DFT results

Q: What does DFT (LDA) give for LaSiBr in P-3m1?
A: The calculated energy band gap is 0.00 eV.

Q: What does DFT (r2SCAN) give for Li4WO5 in I4/m?
A: The calculated energy band gap is 3.00 eV.
In the lab, Li4WO5 (P-1) shows an optical gap of 4.12 eV (powder, absorption onset in UV-Vis diffuse reflectance).

Task: estimate the G0W0 with spin-orbit coupling result for RbBiS2 in R-3m.
Answer: calculated energy band gap 1.73 eV
In experiments on it, the band gap is 1.36 eV (300 K, thermal gap).

Q: What does hybrid DFT (HSE06) give for Li2AcSbS4 in C2?
A: The calculated energy band gap is 1.97 eV.

Task: estimate the hybrid DFT (HSE06) result for TaSbO4 in C2/c.
Answer: calculated energy band gap 3.65 eV
Experimentally, TaSbO4 (Pna21) has a band gap of 3.7 eV (powder, diffuse reflectance).

Task: estimate the hybrid DFT (HSE06) result for sodium bismuth sulfide in C2/c.
Answer: calculated energy band gap 1.35 eV
As measured, NaBiS2 (alloy, Fm-3m) has a band gap of 1.4 eV (nanostructure, optical absorption).

Task: estimate the DD-r²SCANH with spin-orbit coupling result for tellurium tetrachloride in Fdd2.
Answer: calculated energy band gap 3.63 eV

Task: estimate the hybrid DFT (HSE06) result for CaNiO3 in R-3.
Answer: calculated energy band gap 2.93 eV